Crystal, Symmetry, measured, Functional, Compression modulus [GPa]
Ti3N, Cmmm, -, r²SCAN, 150
lithium beryllium phosphide (LiBe₄P₃), I4̄m2, -, r²SCAN, 61
magnesium aluminum boride (MgAl₂B₂₈), P1, -, r²SCAN, 196
YCoAl4, Pmma, -, r²SCAN, 104
Zn2TiO4, P4322, "Zn2TiO4 (alloy, Fd-3m): bulk modulus 162 GPa (synchrotron XRD in a diamond-anvil cell)", r²SCAN, 179
Al₂O₈P₂, C2/c, "Al2O8P2 (berlinite, P3121): bulk modulus 29.3 GPa (single crystal, 298 K, adiabatic)", r²SCAN, 83
Fe6Co2Al, P-3m1, -, r²SCAN, 173
MnCo2Ga3, P4/mmm, -, r²SCAN, 129